Calculated properties

We ran HSE on a two-dimensional crystal of VSe2 (+1.5% biaxial strain in its plane) (remark: not the ground state) and found that its net magnetic moment μ is 0.35 μB per atom.

When Hf5Nb3C8 (P4mm) is calculated with PW91 (remark: doubtful: it includes the strain energy of another functional's geometry), the formation energy per atom is -0.87 eV atom⁻¹.

We ran GGA-PBEsol on Ta3NbSe10 (Pm) and found that its formation energy per atom is -0.38 eV atom⁻¹.

We ran MACE-MPA-0 (machine-learned potential) on ScTaO4 (I-4m2) (remark: without LO-TO splitting) and found that its highest optical phonon frequency at Γ is 643 cm-1.

When Li2Cd2NP (R3m) is calculated with GGA-PBEsol, the density ρ is 5.100 g cm⁻³, the mean nearest-neighbour (NN) spacing is 2.328 Å, the lattice constant a is 4.060 Å, the lattice constant c is 19.41 Å and the mean distance between the Cd site and its first-shell neighbors is 2.599 Å.

We ran revPBE on TiMn2 (P63/mmc) (-1% biaxial strain in the (0001) plane) and found that its DOS within ~0.4 eV of E_F is 1.297 states/eV per atom.

When Ti2NbN3 (P-3m1) (-1.5% uniaxial strain along [0001]) is calculated with GGA-PBE, the atomic volume is 9.9 Å³ per atom.

We ran HSE on Cs3BrI2 (P4/mmm) (+1.5% biaxial strain in the (001) plane) and found that its theoretical direct gap E_g,dir is 5.044 eV.

We ran GGA-PBE on In4Ga3BN8 (Pm) and found that its directional harmonic mean hole mass ⟨1/m_h*⟩⁻¹ is 0.146 m_0.

When Al2AsSb (R3m) (+2% biaxial strain in the (11-20) plane, other dimensions held) is calculated with GGA-PBE, the mean nearest-neighbour (NN) spacing is 2.573 Å, the shortest Sb nearest-neighbour distance is 2.659 Å and the longest center-to-vertex distance in the Sb coordination polyhedron is 2.731 Å.

We ran GGA-PBE on Cu3Sn (P-6m2) (on the lattice of Au3Sn) (remark: doubtful) and found that its Fermi-surface average of v_F is 9.610 10⁵ m/s.

In experiments on KBr (Fm-3m) at ambient pressure, the volume is 35.69 Å³/atom (diffraction). We ran PET-MAD-S 1.6 (machine-learned potential) on B2 KBr (at 8 GPa) and found that its atomic volume is 24.5 Å³ per atom.

When α-LiGaO2 (R-3m) is calculated with PBEsol+D3(BJ), the m_e* is 0.40 m_0.

When Sn3Sb4 (Fd-3m) (at 3 GPa) is calculated with GGA-PBE, the DOS within ~0.4 eV of E_F is 0.630 states/eV per atom.

When In2Al5BN8 (P3m1) (at 1.5 GPa) is calculated with GGA-PBE, the atomic volume is 11.2 Å³ per atom.

When W6CoPt (P4/mmm) is calculated with r²SCAN, the net magnetic moment μ is 0.15 μB per atom.